Calculated properties

Crystal	Symmetry	Functional	V/N [Å³ per atom]	experiment
rock-salt aluminum phosphide	Fm-3m	vdW-DF3-opt2	16.2	-
La4Po3Te	Pm-3m	PBEsol	34.4	-
BaSrPdAg3Ga4	I212121	PBEsol	21.5	-
BaMgF4	Cmcm	r2SCAN+SOC	14.2	BaMgF4 (Cmc21): volume 14.43 Å³/atom (10 K, diffraction)
Sc8P2As2BiSb3	C2/m	PBEsol	21.9	-
Ni6Pd2Sn3Sb	Pmm2	PBEsol	15.8	-
CdS	P42/mnm	Stillinger-Weber (force field)	27.3	CdS (F-43m): volume 24.81 Å³/atom (diffraction)
AgAsO2	C2	MACE-MPA-0 (machine-learned potential)	18.2	-